First-principles data

Ba2Au2GaSn in P21/c, 2 + 2 superlattice
functional: PET-MAD-S 1.6 (machine-learned potential)
V/N: 27.6 Å3/atom

delafossite copper indium oxide in R-3m
functional: DFT-PBEsol
V/N: 13.7 Å3/atom
observed: volume = 13.60 Å³/atom (diffraction)

Ta2Si3 in C2/m
functional: DFT-r2SCAN
V/N: 15.0 Å3/atom

Fe3CoPd2 in P2/m
functional: EAM (force field)
V/N: 12.8 Å3/atom

Ti2Cu5Ni5 in Pmma, 2/2 SL
functional: r2SCAN+rVV10
V/N: 11.5 Å3/atom

AgCuCoSn in Pmmm
functional: DFT-HSE06
V/N: 14.9 Å3/atom

BaMg2AuCd in I4mm
functional: SevenNet-0 (machine-learned potential)
remark: doubtful: it relaxed to a cell whose proportions differ from the given one's by over 8%
V/N: 28.3 Å3/atom

MnCu in Pmmm, 1 + 1 superlattice
functional: PET-OMat-S (machine-learned potential)
V/N: 11.7 Å3/atom

InBiTeSe in R3m, 1/1 SL
functional: BLYP
V/N: 36.6 Å3/atom

NbVReMoB4 in Cm, 1 + 1 superlattice
functional: DFT-PBEsol
V/N: 10.0 Å3/atom

TaNbPd2 in Pccm, 2/2 SL
functional: DFT-r2SCAN
V/N: 16.5 Å3/atom

wurtzite-derived Mg2SbN3 in Cmc2_1
functional: DFT-HSE06
V/N: 13.4 Å3/atom